Crystal; Space group; observed; Functional; Remark; Result
pyrochlore calcium pyroantimonate; -; Ca2Sb2O7 (orthorhombic, Imma): band gap = 4.5 eV (powder, UV-vis diffuse reflectance); DD-r²SCANH with spin-orbit coupling; -; computed band gap 2.61 eV
YAuPb; F-43m; -; r²SCAN+rVV10; -; computed band gap 0.00 eV
rhombohedral La₂ZnO₃S; R3m; -; DFT (r2SCAN); -; formation energy -2.92 eV per atom
orthorhombic YZrNi₂; Pmn2₁; -; DFT (r2SCAN); -; volume 18.2 Å³ per atom
Ra2Pd2CuTl; Cm; -; DFT (r2SCAN); -; "density 9.04 g/cm³; cohesive energy 3.17 eV/atom; states at Fermi level 0.61 per eV per atom"
HO–Si–NH–Si(O)(O)–OH dimers at −0.5% strain; -; -; r²SCAN ΔSCF with a full core hole; -; "O 1s shift -0.35 eV; Si 2p shift of the right atom 3.45 eV"
BAs:Be ([Be] = 10^18.45 cm⁻³, growth temperature 900 °C, anion share 1); -; -; our DFT code (r²SCAN); in holes, at the solubility limit; log10 of the doping limit per cm³ 19.52
tetragonal SrIr₂Ge₂; I4/mmm; -; DFT (r2SCAN); -; net magnetic moment 0.00 μB per atom
Σ5(310) boundary in silver decorated with boron and yttrium; -; -; our DFT code (PBE); -; "boundary energy -0.301 J/m²; work of separation 1.65 J/m²; boundary expansion 1.21 Å"
KHg2-type SrAl₂; -; density = 3.12 g/cm³ (orthorhombic); DFT (r2SCAN); -; "density 3.13 g/cm³; energy above competing phases -8 meV/atom; cohesive energy 3.29 eV/atom; states at Fermi level 0.17 per eV per atom"
trigonal KB₄O₆Br; P3; -; DFT (r2SCAN); -; volume 19.3 Å³ per atom
triclinic Hf₂Br₆Cl; P1̄; -; hybrid DFT (HSE06); -; computed least direct gap 1.24 eV
Pd on Rh(100), at 340 K and 0.001 ML/s; -; -; VASP (PBE); -; "terrace barrier 0.694 eV; log10 of the islands per cm² 12.44; seed left bare at 1 ML 20.9 %; atoms swapped into the seed 0.0 %"
delta-molybdenum mononitride; P6₃mc; -; r²SCAN+rVV10; -; net magnetic moment 0.00 μB per atom
WS2, doped with 10^18 cm⁻³ Ta, grown at 1100 °C with anion share 0.1; -; -; VASP (PBEsol with hybrid band edges); in holes, at the solubility limit; log10 of the doping limit per cm³ 20.57
tetragonal Ba₃ClF₅; P4/mmm; -; DFT (r2SCAN); -; formation energy -3.87 eV per atom
rocksalt thorium monosulfide; -; -; DFT (r2SCAN); -; "surface energy of the lowest termination of the easiest face 0.95 J/m²; work function of the lowest termination of the easiest face 2.04 eV"
cubic LiMgPdSb; F4̄3m; -; r²SCAN+rVV10; -; computed band gap 0.00 eV
orthorhombic NdNiAl; Pnma; -; DFT (r2SCAN); -; formation energy -0.51 eV per atom
trigonal LuZr₂Mo₆; P3̄m1; -; DFT-PBE; -; "density 9.25 g/cm³; energy above competing phases 15 meV/atom; cohesive energy 6.12 eV/atom; states at Fermi level 0.71 per eV per atom"
monoclinic Pd₄InGaAl₂; P2₁; -; DFT (r2SCAN); -; "density 8.97 g/cm³; energy above competing phases 26 meV/atom; cohesive energy 4.35 eV/atom; states at Fermi level 0.28 per eV per atom"
(001) orthorhombic PtBe surface; Cmcm; -; DFT-PBE; -; work function 5.07 eV
rhombohedral K₂CuIrCl₆; R3̄; -; rev-vdW-DF2; -; volume 22.4 Å³ per atom
PbPo(BO3)2; R-3; -; r²SCAN+rVV10; -; computed band gap 3.04 eV